## titanium orthosilicate (C2, #5), -1% biaxial strain in the (010) plane
optB88-vdW results
remark: doubtful
electron band mass: 2.04 mₑ

## ordered Sn$_{0.1}$Si$_{0.9}$ (R3m, #160), +1.5% shear strain between [11-20] and [0001]
DFT-PBE results
average nearest-neighbor distance ⟨d$_{NN}$⟩: 2.382 Å
distance from silicon to the closest atom in its first coordination shell: 2.349 Å
longest Si–neighbour distance in the first coordination sphere: 2.612 Å

## bismuth orthoniobate (Cmmm, #65)
SevenNet-0 (machine-learned potential) results
formation energy: -2.0 eV per atom

## wurtzite AlN (P63mc), at 10 GPa
DFT-PBEsol results
Voigt–Reuss–Hill shear modulus: 117.3 GPa
Hill-averaged Young's modulus: 302.6 GPa
elastic stiffness coefficient c$_{11}$: 417.7 GPa
elastic stiffness coefficient c$_{12}$: 180.5 GPa
elastic stiffness coefficient c$_{13}$: 149.0 GPa
observed: AlN (P63mc) at ambient pressure: shear modulus 127 GPa (ceramic), Young's modulus 350 GPa (typical value), C11 410 GPa, C12 148.5 GPa (single crystal, ultrasonic pulse-echo), C13 98.9 GPa (single crystal, 300 K)

## MgZnO2 (Pmn21), +0.8% biaxial strain in the (001) plane
GLLB-SC results
calculated minimum direct energy gap: 4.011 eV
observed: MgZnO2 (alloy, P63mc): band gap 4.5 eV (film)

## ReWSe$_{4}$ (P$\bar{6}$m2, #187)
rev-vdW-DF2 results
formation energy: -0.3 eV per atom

## cubic perovskite LaScO3 (Pm-3m)
DFT-r2SCAN results
average volume per atom: 13 Å³ per atom
observed: LaScO3 (Pnma): volume 13.31 Å³/atom (diffraction)

## Ag$_{2}$Na (Fd$\bar{3}$m, #227)
DFT-PBEsol results
average volume per atom: 20 Å³ per atom
observed: volume 20.72 Å³/atom (diffraction)

## GeBiSbSe$_{4}$ (I$\bar{4}$m2, #119)
DFT (LDA) results
remark: doubtful: it includes the strain energy of another functional's geometry
formation energy: -0.1 eV per atom

## ordered Ge$_{0.125}$Si$_{0.875}$ (R3, #146)
r2SCAN+rVV10 results
calculated band gap: 0.0 eV

## lead difluoride (Fm$\bar{3}$m, #225)
vdW-DF-C09 results
average volume per atom: 17 Å³ per atom
observed: volume 17.46 Å³/atom (diffraction)

## HgZnAu$_{2}$Ca$_{3}$Sr$_{3}$ (Amm2, #38), -2.4% biaxial strain in the (001) plane
DFT-PBEsol results
remark: doubtful
electronic DOS in a window of about ±0.2 eV centered on the Fermi energy: 0.590 states/eV per atom

## Al$_{2}$Cu$_{2}$S$_{3}$Se (C2, #5)
DFT-PBEsol results
lowest zone-center optical phonon frequency (negative if imaginary): 71.14 1/cm

## ScRuGe (P-62m)
DFT-PBEsol results
calculated band gap: 0.0 eV

## Mg3ZnS2Se2 (I4/mmm)
DFT-PBE results
average volume per atom: 19 Å³ per atom

## CdSnSSe, 2D sheet, +0.8% biaxial strain in its plane
DFT-HSE06 results
calculated minimum direct energy gap: 1.241 eV